{"compound": "tetragonal SrHfO₃", "space_group": "I4/mcm, tetragonal", "experimental value": "SrHfO3 (cubic perovskite, Pm-3m): band gap 6.1 eV", "method": "r²SCAN+rVV10", "calculated widest gap near the Fermi level [eV]": 4.682, "calculated gap between filled and empty levels [eV]": 4.682}
{"compound": "orthorhombic FePO₄", "space_group": "C222₁, orthorhombic", "system": "aluminum at the iron position (Al(Fe)), 1 of 4 replaced", "method": "DFT-PBEsol", "remark": "not the ground state", "calculated widest gap near the Fermi level [eV]": 1.414, "calculated gap between filled and empty levels [eV]": 1.414}
{"compound": "cubic perovskite BaSnO₃", "system": "tungsten at the tin position (W(Sn)), 1 of 8 replaced", "experimental value": "undoped BaSnO3 (cubic perovskite, Pm-3m): band gap 3.17 eV (single crystal, 5 K, optical absorption)", "method": "DFT-HSE06", "calculated widest gap near the Fermi level [eV]": 2.270, "calculated gap between filled and empty levels [eV]": 0.000}
{"compound": "rhombohedral GeBi₂Te₄", "space_group": "R-3m, rhombohedral", "system": "lutetium at the bismuth position (Lu(Bi)), 1 of 8 replaced", "experimental value": "undoped GeBi2Te4 (R-3m): band gap 0.18 eV", "method": "DFT-HSE06", "calculated widest gap near the Fermi level [eV]": 1.166, "calculated gap between filled and empty levels [eV]": 1.166}
{"compound": "Nb2O5", "space_group": "P-1", "system": "Sn substituting for Nb, 1 in 8", "experimental value": "undoped Nb2O5 (amorphous): band gap 3.4 eV", "method": "HISS", "calculated widest gap near the Fermi level [eV]": 3.676, "calculated gap between filled and empty levels [eV]": 3.676, "net spin moment of the cell [μB]": 1, "largest spin moment on one atom [μB]": 0.863}
{"compound": "orthorhombic Rb₂PdO₂", "space_group": "Cmc2₁, orthorhombic", "method": "DFT-HSE06", "calculated widest gap near the Fermi level [eV]": 3.076, "calculated gap between filled and empty levels [eV]": 3.076}
{"compound": "scheelite-type CaMoO₄", "system": "tantalum at the molybdenum position (Ta(Mo)), 1 of 8 replaced", "experimental value": "undoped CaMoO4 (I41/a): band gap 3.87 eV (powder, optical band gap)", "method": "r²SCANh", "remark": "doubtful: the run may have ended in a false, metastable or unconverged electronic or spin state", "calculated widest gap near the Fermi level [eV]": 3.937, "calculated gap between filled and empty levels [eV]": 0.000, "largest spin moment on one atom [μB]": 0.154}
{"compound": "rhombohedral K₂PbHgCl₆", "space_group": "R3, rhombohedral", "method": "DFT (LDA)", "calculated widest gap near the Fermi level [eV]": 1.899, "calculated gap between filled and empty levels [eV]": 1.899}
{"compound": "polar orthorhombic ZrO₂", "system": "vanadium at the zirconium position, 1 of 16 replaced", "experimental value": "undoped ZrO2 (phase not stated): band gap 5.8 eV", "method": "r²SCAN+D3(BJ)-ATM", "remark": "doubtful", "calculated widest gap near the Fermi level [eV]": 1.544}
{"compound": "thortveitite (Sc₂Si₂O₇)", "space_group": "C2/m, monoclinic", "system": "gadolinium at the scandium position (Gd(Sc)), 1 of 8 replaced", "method": "DFT-HSE06", "calculated widest gap near the Fermi level [eV]": 6.510, "calculated gap between filled and empty levels [eV]": 6.510, "net spin moment of the cell [μB]": 7, "largest spin moment on one atom [μB]": 6.843}
{"compound": "monoclinic Cs₂PbZn₂S₄", "space_group": "C2/m, monoclinic", "system": "tellurium at the sulfur position (Te(S)) (3-fold site), 1 of 12 replaced", "method": "DSH", "calculated widest gap near the Fermi level [eV]": 2.817, "calculated gap between filled and empty levels [eV]": 2.817}
{"compound": "FeSi-type RuSi", "space_group": "P2₁3, cubic", "system": "yttrium at the ruthenium position (Y(Ru)), 1 of 16 replaced", "experimental value": "undoped RuSi (P213): band gap 0.26 eV (electrical transport)", "method": "DFT-HSE06", "calculated widest gap near the Fermi level [eV]": 0.307, "calculated gap between filled and empty levels [eV]": 0.000}
{"compound": "orthorhombic-II HfO₂", "system": "gadolinium at the hafnium position (Gd(Hf)), x_Gd = 6.25%", "experimental value": "undoped HfO2 (phase not stated): band gap 5.65 eV (300 K)", "method": "DFT-HSE06", "calculated widest gap near the Fermi level [eV]": 4.671, "calculated gap between filled and empty levels [eV]": 0.000, "net spin moment of the cell [μB]": 6, "largest spin moment on one atom [μB]": 6.837}
{"compound": "tetragonal Cu₂ZnGeTe₄", "space_group": "I-4, tetragonal", "system": "lead at the germanium position (Pb(Ge)), 1 of 4 replaced", "method": "DFT-r2SCAN", "calculated widest gap near the Fermi level [eV]": 0.346, "calculated gap between filled and empty levels [eV]": 0.000}
{"compound": "monoclinic ordered Cd₀.₆Hg₀.₄Se₀.₄Te₀.₆", "space_group": "Cm, monoclinic", "system": "neutral vacancy on the selenium sublattice (V(Se)) (next to 1 Cd and 3 Hg), supercell of 30 atoms", "method": "vdW-DF2", "calculated widest gap near the Fermi level [eV]": 0.618, "calculated gap between filled and empty levels [eV]": 0.618}
{"compound": "tetragonal BaGeP₂", "space_group": "I-42d, tetragonal", "system": "neutral vacancy on the phosphorus sublattice (V(P)), supercell of 32 atoms", "method": "DFT-r2SCAN", "calculated widest gap near the Fermi level [eV]": 0.699, "calculated gap between filled and empty levels [eV]": 0.000}